{"formula": "HgBeTe2", "sg": "I-42d", "case": "temperature: 300", "xc": "HSE06", "lattice thermal conductivity along the c axis at 300 K (BTE, HSE06) [W m⁻¹ K⁻¹]": 2.17}
{"formula": "orthorhombic distrontium germanide", "xc": "r2SCAN+rVV10", "shear modulus [GPa]": 19, "elastic modulus [GPa]": 47}
{"formula": "ε-Hf3N2", "xc": "the Boltzmann equation for a metal (r2SCAN, scaled by Ziman's formula, with PBEsol's spin-orbit correction)", "electron-phonon resistivity at 77 K in the Ziman approximation [μΩ cm]": 3.88}
{"formula": "Sc3CrO6", "sg": "R-3", "xc": "r²SCAN", "bulk modulus B0 [GPa]": 192}
{"formula": "BaLaSmCuO5", "sg": "Cmmm", "xc": "Boltzmann equation in r2SCAN+rVV10", "remark": "without scattering by spins", "κL,max/κL,min at 300 K (r2SCAN, BTE)": 1.25, "smallest eigenvalue of the κL tensor at 300 K (r2SCAN-BTE) [W m⁻¹ K⁻¹]": 3.22, "average lattice thermal conductivity at 300 K from the Boltzmann transport equation with r2SCAN [W m⁻¹ K⁻¹]": 3.58}
{"formula": "KY3F10", "sg": "Fm-3m", "xc": "r2SCAN0", "magnetic moment per atom [μB/atom]": 0.00}
{"formula": "GaMoO2", "sg": "P2/c", "xc": "r²SCAN", "largest atomic magnetic moment [μ_B]": 0.43, "net magnetization [T]": 0.00, "abs(P(EF)) [%]": 0.00}
{"formula": "PdCd2In", "sg": "F-43m", "xc": "r²SCAN", "cell volume per atom [Å^3/atom]": 19.2}
{"formula": "Sc3MgIr2", "sg": "P-3m1", "case": "spin-orbit: if heavy", "xc": "the Boltzmann equation for a metal (on r2SCAN's electron-phonon coupling, with PBEsol's spin-orbit correction)", "ρph(300 K) [μΩ cm]": 17.53, "phonon-limited resistivity at 300 K along the most conductive direction (r2SCAN, with any spin-orbit correction) [μΩ cm]": 16.10, "maximum-to-minimum directional resistivity ratio from r2SCAN with any spin-orbit coupling correction": 1.33, "r2SCAN electron mean free path at 300 K, including any spin-orbit correction [nm]": 13.2, "electron Drude lifetime τD at T = 300 K from r2SCAN, with spin–orbit correction if any [fs]": 26.4, "electrical resistivity of a square nanowire 8 nm wide at 300 K (r2SCAN, with any SOC correction) [μΩ cm]": 38.7}
{"formula": "Bi6TiO8(PO4)2", "sg": "C2", "xc": "r2SCAN+rVV10", "formation energy per atom [eV/atom]": -2.01}
{"formula": "Zr2Co6C", "sg": "Fm-3m", "case": "(111) face", "xc": "r²SCAN", "specific surface energy [J/m2]": 2.26}
{"formula": "Sn4As3", "sg": "I-43d", "xc": "r2SCAN+rVV10", "cell volume per atom [Å^3/atom]": 24.3, "observed": "Sn4As3 (R-3m): volume 24.76 Å³/atom (diffraction)"}
{"formula": "ScCo6Ge6", "sg": "P6/mmm", "xc": "r2SCAN+DMFT at 600 K with a fixed double counting", "relative change in resistivity for a tenfold reduction in the assumed scattering rate [%]": 85}
{"formula": "LaBiTe", "sg": "Pnma", "xc": "r2SCAN+rVV10", "formation energy per atom [eV/atom]": -1.39}
{"formula": "LaGeBi", "sg": "Cmcm", "xc": "r²SCAN", "spectral width of the hyperbolic region [eV]": 0.28, "chroma √(a*² + b*²)": 4, "CIE 1976 lightness (L*)": 75, "CIELAB a*": 4, "b* value": -1, "smallest principal plasma frequency ħω_p [eV]": 1.70}
{"formula": "tetragonal Nb5Ge3", "case": "(411) face", "xc": "r²SCAN", "work function Φ [eV]": 4.04}